crystal	symmetry	system	method	result	expt.
TaCoRh	No. 12	-1.5% biaxial strain in the (001) plane	PBEsol	frequency of the lowest Γ-point optical mode (negative values denote imaginary frequencies) 111.3 cm⁻¹	-
gamma′-trinickel aluminide	-	+3.6% biaxial strain in the (110) plane, other dimensions held	SOGGA	density of states N(E) averaged over approximately EF ± 0.2 eV 0.946 states/eV per atom; mean magnitude of the group velocity on the Fermi surface 2.286 10⁵ m/s; spin polarization ratio near the Fermi energy -44.65 %; maximum local spin moment 0.260 Bohr magnetons; E_strained − E_unstrained 38.45 meV atom⁻¹; mean biaxial stress (tension positive) 14.79 GPa	unstrained Ni3Al (cubic Cu3Au type (L1_2), Pm-3m): ordered moment 0.075 μB (for Ni, magnetisation)